DFT results

Calculations on NbPF (space group Cmmm, No. 65) with PBEsol yield a formation energy per atom of -1.17 eV per atom.

With PBE, we obtain for Fe3PtPdNi (space group Amm2) (-1.6% uniaxial strain along [100]) an electronic density of states near the Fermi level (within about 0.4 eV) of 0.765 states/eV per atom, a DOS spin polarization near E<sub>F</sub> of -49.02 %, a largest on-site spin moment of 2.894 μ_B, an E<sub>strain</sub> of 2.822 meV/atom and a uniaxial normal stress (compression negative) of -4.305 GPa.

With PBEsol, we obtain for GaBP2 (space group P-4m2) a formation energy per atom of -0.20 eV per atom.

With PBEsol0, we obtain for wurtzite AlP (space group P6<sub>3</sub>mc, No. 186) a calculated VBM–CBM gap of 3.47 eV. When AlP (F-43m) is measured, the band gap is 2.49 eV (300 K, indirect).

Calculations on MgCd<sub>2</sub>Se<sub>3</sub> (space group P2<sub>1</sub>, No. 4) (-1% strain applied along the [010] axis) with HSE03 yield a calculated minimum direct band gap of 2.025 eV.

With SCAN, we obtain for YScGaN3 (space group Imm2) (on the lattice of YScAlN3) an electron band mass of 0.37 mₑ.

With PBE+D3(BJ), we obtain for ZrNbSe4 (space group P-3m1) a formation energy per atom of -1.05 eV per atom.

With PBE0, we obtain for BaSrTi<sub>2</sub>O<sub>6</sub> (space group P4/mmm, No. 123) a calculated minimum direct band gap of 4.165 eV. As measured, BaSrTi2O6 (alloy, Pm-3m) has a smallest direct gap of 3.96 eV (film, optical transmittance).